Crystal  Symmetry  Case  Theory  Remark  Result  expt.
SrCr(BO3)2  R-3  -  r2SCAN+rVV10  the magnetic order is undecided  largest atom-resolved magnetic moment 1.70 Bohr magnetons; spontaneous magnetization 0.22 T; energetic preference for ferromagnetism over the lowest-lying alternative ordering 0.0 meV per magnetic atom  -
LiTaN2  R-3m  -  r2SCAN+rVV10  -  total magnetic moment per atom 0.0 Bohr magnetons per atom  -
TaS2  P6_3/mmc  -  GGA-PBE  -  volume 23 Å³/atom  volume = 19.18 Å³/atom (diffraction)
RbTlAu2Br6  P2_1/m  -  r2SCAN+rVV10  -  formation energy per atom -0.7 eV per atom  -
FeRhO3  P6_3/mmc  transition: Néel  r2SCAN+U fit to orders  -  Weiss constant from a fit to ordered spin states -1499 K  -
TaPdPt  Ama2  -  r²SCAN  -  volume 16 Å³/atom  -
Cr3B4  Immm  -  r²SCAN  -  largest atom-resolved magnetic moment 1.05 Bohr magnetons; spontaneous magnetization 0.00 T; absolute spin polarisation at the Fermi level 0.0 %; energetic preference for ferromagnetism over the lowest-lying alternative ordering -5 meV per magnetic atom  -
Gd2ONF  P-3m1  -  r²SCAN  -  density 8.25 g/cm3; cohesive energy 6.41 eV per atom  -
CuNiCl3  Cmcm  -  GGA-PBE  -  largest atom-resolved magnetic moment 1.37 Bohr magnetons; spontaneous magnetization 0.00 T; energetic preference for ferromagnetism over the lowest-lying alternative ordering -30 meV per magnetic atom  -
rock salt AgF  Fm-3m  -  r²SCAN  -  density 7.07 g/cm3; cohesive energy 3.01 eV per atom; DOS at EF 0.06 per eV per atom  density = 7.076 g/cm³ (293 K), cohesive energy = 136 kcal/mol (six-coordinate structure)
Gd2Au3Bi3  Imm2  -  r²SCAN  -  density 10.87 g/cm3; E_hull (compound itself excluded from the hull) 55 meV/atom; cohesive energy 3.74 eV per atom; DOS at EF 0.02 per eV per atom  -
CaVF5  C2/c  -  a study of an altermagnet's splitting in HSE06 (with r2SCAN+U's k-mesh correction)  -  HSE06 mean altermagnetic band splitting 0.009 eV  -
PbSn3O8  Pmn2_1  -  r2SCAN+rVV10  -  computed energy gap 0.7 eV  -
Ti3SnH  Pm-3m  -  r²SCAN  the magnetic order is undecided  total magnetic moment per atom 0.0 Bohr magnetons per atom  -
Cr2O4(IO3)  P1  -  r2SCAN+rVV10  -  density 3.87 g/cm3; E_hull (compound itself excluded from the hull) 31 meV/atom; cohesive energy 4.31 eV per atom  -
rock salt LaS  -  -  the RPA on formation and cohesion (on PBEsol's orbitals)  -  RPA energy of formation ΔEf -2.28 eV per atom  formation enthalpy = -109 kcal/mol (298 K)
SrCaSi2N4  Pc  -  r²SCAN  -  formation energy per atom -1.4 eV per atom  -
BaCu2O2  I41/amd  -  GGA-PBE  -  compression modulus 67 GPa  -
SBr2  I-42d  -  HSE  -  computed energy gap 2.8 eV  -
NaNiF3  R3  -  r²SCAN  -  formation energy per atom -2.6 eV per atom  -
ScNiGa  Pnma  -  r²SCAN  -  compression modulus 118 GPa  -
SrMgBi  I4/mmm  no spin  r²SCAN  -  G 25 GPa; elastic modulus (E) 62 GPa  -
CsSnI3  C2/m  -  r2SCAN+rVV10  -  formation energy per atom -1.0 eV per atom  -
SrAg2SiS4  I-42m  -  r2SCAN+rVV10  -  volume 22 Å³/atom  -